C5H2BrI2N (space group P21/c) / vdW-DF3-opt1 / formation enthalpy 0.1 eV/atom
C2 Ir1 La1 (space group P41) / PET-OMat-S (machine-learned potential) / atomic volume 15 Å³/atom
N1 Na3 O3 Se1 (space group R3c), on the lattice of Ag3NO3Se / HSE06 / calculated electronic band gap 4.0 eV
K3GaF6 (space group I4/m), on the lattice of K3AlF6 / HSE06 / mean distance to the closest neighbouring atom 2.109 Å / average Ga-site bond length (6 nearest neighbors) 1.892 Å
Hf2 Se4 Te2 Zr1 (space group C2/m) / r2SCAN-L (remark: doubtful: it includes the strain energy of another functional's geometry) / formation enthalpy -1.3 eV/atom
Cu6 Fe2 S8 Sn1 (space group P-4m2), +1.5% biaxial strain in the (001) plane / r²SCAN (remark: not the ground state) / unit-cell parameter a 7.706 Å / c-axis length 5.205 Å / density ρ 4.664 g cm⁻³ / mean distance to the closest neighbouring atom 2.306 Å / distance from iron to the closest atom in its first coordination shell 2.314 Å / longest center-to-vertex distance in the Fe coordination polyhedron 2.322 Å [experiment: unstrained Cu6 Fe2 S8 Sn1 (mawsonite, P-4m2): density = 4.65 g/cm³ (X-ray density, X-ray diffraction); unstrained Cu6 Fe2 S8 Sn1 (mawsonite, tetragonal, P-4m2): a = 7.597 Å]
Al4 As4 Te1 Zn1 (space group R3m) / MACE-MPA-0 (machine-learned potential) (remark: without LO-TO splitting) / highest Γ-point phonon frequency 335 1/cm
C3 Si2 Ti1 (space group P3m1), at 6 GPa / r²SCAN / calculated minimum direct energy gap 1.688 eV
Ga2 Se1 Te3 Zn1 (space group C2) / GLLB-SC (remark: doubtful) / m_h* (harmonic average over directions) 0.279 m_0
Cr1 Nb1 Ta1 Ti1 W4 (space group R-3m), R-3m order with 100% unlike pairs / MACE-MPA-0 (machine-learned potential) / G_VRH 93.94 GPa / E_Hill 250.4 GPa / highest Gamma-point phonon wavenumber of the calculated cell 271.3 1/cm / energy per atom referenced to the R3m atomic arrangement -2.630 meV/atom / Poisson's ratio from the Hill-averaged bulk and shear moduli 0.333 / polycrystalline longitudinal sound velocity 5.127 km s⁻¹
Cd1 S1 Sn1 (space group P3m1), +2.4% biaxial strain in the (0001) plane, other dimensions held / HSE06 / DOS near E_F (about ±0.2 eV) 0.260 states/eV per atom / mean Fermi velocity ⟨v_F⟩ 7.299 10⁵ m/s
Hf4NiAs (space group P4/mcc) / PBEsol+DMFT / long-time d-shell moment in the paramagnet (maximum over sites) 0.071 μB / max. d-shell μ_inst 1.074 μB / quasiparticle mass enhancement 1.064
Cl1 N1 O1 (space group Pnma), at 3 GPa / rVV10 / calculated electronic band gap 1.4 eV
Cd3 S1 Se2 (space group P3m1), +2.4% uniaxial strain along [0001] / SevenNet-l3i5+D3(BJ) (machine-learned potential) / ΔE vs. the undeformed cell 2.728 meV/atom / uniaxial normal stress (compression negative) 1.354 GPa
BaLa3Te4 (space group Cmmm) / PET-MAD-S 1.6 (machine-learned potential) / formation enthalpy -1.9 eV/atom
Hg5 Se4 Sn1 Te2 (space group Pm), on the lattice of Pb5SnSe4Te2 / BLYP / calculated electronic band gap 0.0 eV
tetragonal YNbO4 (space group I41/a) / HSE06 / atomic volume 12 Å³/atom [experiment: YNbO4 (C2/c): volume = 12.36 Å³/atom (diffraction)]
Al1 As1 O4 (space group Cmcm) / HSE06 / atomic volume 11 Å³/atom [experiment: Al1 As1 O4 (P3121): volume = 13.61 Å³/atom (173 K, diffraction)]
Ba3 O2 P2 Te6 (space group P-3m1) / r2SCAN-L (remark: doubtful: it includes the strain energy of another functional's geometry) / formation enthalpy -1.3 eV/atom
Ge1 Mg2 P4 Si1 (space group I-4) / r²SCAN / formation enthalpy -0.5 eV/atom
Br3 Tl1 Yb1 (space group Pm-3m) / DD-PBE0 (remark: 4f levels left out) / calculated minimum direct energy gap 5.617 eV
Cu2MoI6 (space group R-3) / LDA / net magnetic moment μ 0.2 Bohr magnetons per atom
Cd1 Cl1 S2 Sb1 (space group C2/m) / HSE12 / atomic volume 25 Å³/atom [experiment: Cd1 Cl1 S2 Sb1 (Pnma): volume = 23.80 Å³/atom (293 K, diffraction)]
Cu1 Se2 Y1 (space group C2/m) / HSE06 / B_0 51 GPa